Computed values

formula  symmetry  case  theory  result  measured
HfGe2SiO8  Pmmm  +1% uniaxial strain along [001]  DFT (PBEsol)  cell length a 2.905 Å; unit cell dimension b 6.390 Å; unit-cell parameter c 6.452 Å; theoretical density 6.652 g cm⁻³; mean distance to the closest neighbouring atom 1.879 Å; d_min(O–first shell) 1.837 Å  -
Sb2Fe4O9  Cc  -  PBE+U  cell length a 9.287 Å; unit cell dimension b 5.326 Å; unit-cell parameter c 14.33 Å; β angle of the conventional unit cell 91.20 deg  -
ordered Sn0.5Ge0.5Se0.5Te0.5  Pmn2_1, orthorhombic  uniaxially strained by +2% along [001]  rev-vdW-DF2  cell length a 4.169 Å; unit cell dimension b 11.76 Å; unit-cell parameter c 4.561 Å; theoretical density 5.909 g cm⁻³; mean distance to the closest neighbouring atom 2.768 Å; d_min(Sn–first shell) 2.764 Å  -
VRuLa2O6  P4/mmm, tetragonal  under 5 GPa  DFT (PBE)  cell length a 3.958 Å; unit-cell parameter c 7.642 Å; theoretical density 7.294 g cm⁻³; mean distance to the closest neighbouring atom 2.090 Å; d_min(La–first shell) 2.724 Å; maximum first-shell La–neighbour separation r_max 2.800 Å  -
ZnS  P63mc  started as P63mc (form 1)  DFT (PBEsol)  cell length a 3.784 Å; unit-cell parameter c 43.27 Å; theoretical density 4.221 g cm⁻³; mean distance to the closest neighbouring atom 2.317 Å; min. NN distance for Zn 2.317 Å  ZnS (phase not stated): density = 4.09 g/cm³ (Irtran 2)
ordered ZnGe0.5Si0.5N2  P2_1, monoclinic  +4.5% biaxial strain parallel to (100)  DFT (PBE)  cell length a 5.265 Å; unit cell dimension b 5.384 Å; unit-cell parameter c 6.694 Å; theoretical density 5.032 g cm⁻³; mean distance to the closest neighbouring atom 1.884 Å; d_min(Ge–first shell) 1.888 Å  -
Sn8CuGd4  Pmm2, orthorhombic  -  PBE+U  cell length a 4.395 Å; unit cell dimension b 4.444 Å; unit-cell parameter c 17.37 Å  -
InBN2  R3m, rhombohedral  under 5 GPa  DFT (PBEsol)  cell length a 3.008 Å; unit-cell parameter c 15.44 Å; theoretical density 6.323 g cm⁻³; mean distance to the closest neighbouring atom 1.688 Å; d_min(N–first shell) 1.446 Å; maximum first-shell N–neighbour separation r_max 1.811 Å  -
monoclinic NbAlO4  -  uniaxially strained by -1% along [001]  DFT (PBEsol)  cell length a 12.18 Å; unit cell dimension b 3.776 Å; unit-cell parameter c 6.410 Å; theoretical density 4.340 g cm⁻³; mean distance to the closest neighbouring atom 1.860 Å; d_min(O–first shell) 1.792 Å  NbAlO4 (C2/m): a = 12.156, b = 3.735, c = 6.489 Å (X-ray powder diffraction, on the paper's own axes)
IrCo2Ga3  P4/mmm  at 3 GPa  DFT (PBEsol)  cell length a 2.911 Å; unit-cell parameter c 8.566 Å; theoretical density 11.88 g cm⁻³; mean distance to the closest neighbouring atom 2.482 Å; d_min(Ga–first shell) 2.457 Å; maximum first-shell Ga–neighbour separation r_max 3.146 Å  -
GeBi2Sb2Te7  P3m1, trigonal  -  rev-vdW-DF2  cell length a 4.346 Å; unit-cell parameter c 23.83 Å; theoretical density 6.932 g cm⁻³; mean distance to the closest neighbouring atom 3.055 Å; d_min(Ge–first shell) 3.008 Å; maximum first-shell Ge–neighbour separation r_max 3.017 Å  -
W4Se7Te  P3m1  +1% biaxial strain in the (0001) plane  PBE+D3(BJ)  cell length a 3.340 Å; unit-cell parameter c 25.72 Å; theoretical density 9.461 g cm⁻³; mean distance to the closest neighbouring atom 2.559 Å; d_min(W–first shell) 2.539 Å; maximum first-shell W–neighbour separation r_max 2.711 Å  -
RuRhCo2  C2/m  -  DFT (PBE)  cell length a 8.507 Å; unit cell dimension b 2.623 Å; unit-cell parameter c 4.561 Å; theoretical density 10.67 g cm⁻³; mean distance to the closest neighbouring atom 2.575 Å; β angle of the conventional unit cell 100.1 deg  -
Mo3ReS8  Pmm2  +1% biaxial strain in the (010) plane  PBE+D3(BJ)  cell length a 3.165 Å; unit cell dimension b 11.99 Å; unit-cell parameter c 5.504 Å; theoretical density 5.806 g cm⁻³; mean distance to the closest neighbouring atom 2.396 Å; d_min(Mo–first shell) 2.400 Å  -
CoFeMn  P3m1, trigonal  uniaxially strained by +0.8% along [11-20]  DFT (PBEsol)  cell length a 2.421 Å; unit-cell parameter c 5.943 Å; theoretical density 9.296 g cm⁻³; mean distance to the closest neighbouring atom 2.402 Å; d_min(Fe–first shell) 2.392 Å; maximum first-shell Fe–neighbour separation r_max 2.456 Å  -
SnTiSe4  -  two-dimensional crystal  DFT (PBEsol)  cell length a 3.587 Å; unit cell dimension b 6.521 Å; mean distance to the closest neighbouring atom 2.583 Å; height difference Δz between the highest and lowest atoms 3.150 Å  -
VTiHf2N4  Cmmm, orthorhombic  -1% biaxial strain parallel to (001)  DFT (PBEsol)  cell length a 6.090 Å; unit cell dimension b 8.608 Å; unit-cell parameter c 3.107 Å; theoretical density 10.44 g cm⁻³; mean distance to the closest neighbouring atom 2.150 Å; d_min(Hf–first shell) 2.152 Å  -
In2Cu  Cmmm, orthorhombic  -  DFT (PBEsol)  cell length a 4.282 Å; unit cell dimension b 13.13 Å; unit-cell parameter c 4.198 Å; theoretical density 8.249 g cm⁻³; mean distance to the closest neighbouring atom 2.789 Å  -
HfTi2Nb3C5N  Cm  -  DFT (PBEsol)  cell length a 13.56 Å; unit cell dimension b 3.128 Å; unit-cell parameter c 6.265 Å; theoretical density 8.052 g cm⁻³; mean distance to the closest neighbouring atom 2.164 Å; β angle of the conventional unit cell 103.2 deg  -
VNb2Ti3N6  Amm2, orthorhombic  +3% biaxial strain parallel to (001)  r2SCAN meta-GGA  cell length a 5.438 Å; unit cell dimension b 3.011 Å; unit-cell parameter c 14.93 Å; theoretical density 6.309 g cm⁻³; mean distance to the closest neighbouring atom 2.132 Å; d_min(V–first shell) 2.100 Å  -
ordered Ga0.5Al0.5P0.5Sb0.5  R3m, rhombohedral  -  DFT (PBEsol)  cell length a 4.099 Å; unit-cell parameter c 20.19 Å; theoretical density 4.230 g cm⁻³; mean distance to the closest neighbouring atom 2.444 Å; d_min(Ga–first shell) 2.466 Å; maximum first-shell Ga–neighbour separation r_max 2.636 Å  -
ordered PtS0.25SeTe0.75  P3m1, trigonal  -0.75% biaxial strain parallel to (0001)  PBE+D3(BJ)  cell length a 3.831 Å; unit-cell parameter c 19.61 Å; theoretical density 10.06 g cm⁻³; mean distance to the closest neighbouring atom 2.571 Å; d_min(Te–first shell) 2.631 Å; maximum first-shell Te–neighbour separation r_max 2.662 Å  -
Sn3Co2Fe  Cmmm, orthorhombic  uniaxially strained by +0.5% along [100]  DFT (PBEsol)  cell length a 5.279 Å; unit cell dimension b 8.944 Å; unit-cell parameter c 4.231 Å; theoretical density 8.809 g cm⁻³; mean distance to the closest neighbouring atom 2.597 Å; d_min(Fe–first shell) 2.596 Å  -
βII-VLi3O4  -  -  DFT (PBEsol)  cell length a 6.295 Å; unit cell dimension b 5.423 Å; unit-cell parameter c 4.922 Å; theoretical density 2.683 g cm⁻³; mean distance to the closest neighbouring atom 1.805 Å; d_min(V–first shell) 1.713 Å  a = 6.326, b = 5.446, c = 4.947 Å (diffraction, on the paper's own axes)
Al2Cr2BaO7  Cmcm, orthorhombic  -  PBE+U  cell length a 14.48 Å; unit cell dimension b 8.056 Å; unit-cell parameter c 5.380 Å  -
NbPb2ScO6  Pmm2, orthorhombic  uniaxially strained by +1% along [010]  r2SCAN meta-GGA  cell length a 4.014 Å; unit cell dimension b 8.169 Å; unit-cell parameter c 4.259 Å; theoretical density 7.710 g cm⁻³; mean distance to the closest neighbouring atom 2.043 Å; d_min(O–first shell) 1.816 Å  -
TaNbN2  Pmm2  -  DFT (PBE)  cell length a 2.891 Å; unit cell dimension b 2.957 Å; unit-cell parameter c 5.120 Å; theoretical density 11.45 g cm⁻³; mean distance to the closest neighbouring atom 2.228 Å  -
ordered Sn0.25Si0.75C  P-43m, cubic  uniaxially strained by -2.4% along [111]  DFT-LDA  cell length a 4.467 Å; theoretical density 4.680 g cm⁻³; mean distance to the closest neighbouring atom 1.900 Å; d_min(Si–first shell) 1.872 Å; maximum first-shell Si–neighbour separation r_max 1.900 Å; average lateral strain 0.352 %  -
MgCdZn2O4  P3m1  +1% uniaxial strain along [11-20]  DFT (PBE)  cell length a 3.360 Å; unit-cell parameter c 10.94 Å; theoretical density 5.110 g cm⁻³; mean distance to the closest neighbouring atom 2.018 Å; d_min(Zn–first shell) 1.990 Å; maximum first-shell Zn–neighbour separation r_max 2.038 Å  -
InLiTe2  P3m1, trigonal  -  DFT (PBEsol)  cell length a 4.506 Å; unit-cell parameter c 7.277 Å; theoretical density 4.891 g cm⁻³; mean distance to the closest neighbouring atom 2.711 Å  InLiTe2 (tetragonal, I-42d): density = 4.87 g/cm³
AlZrB4  Pmmm, orthorhombic  -  DFT (PBE)  cell length a 3.112 Å; unit cell dimension b 3.424 Å; unit-cell parameter c 5.321 Å; theoretical density 4.729 g cm⁻³; mean distance to the closest neighbouring atom 1.990 Å; d_min(Zr–first shell) 2.483 Å  -
one-third collapsed orthorhombic Ni2SrP2  -  -  DFT (PBE)  cell length a 3.936 Å; unit cell dimension b 10.60 Å; unit-cell parameter c 11.85 Å  a = 3.951, b = 11.853, c = 10.432 Å (X-ray diffraction, on the paper's own axes)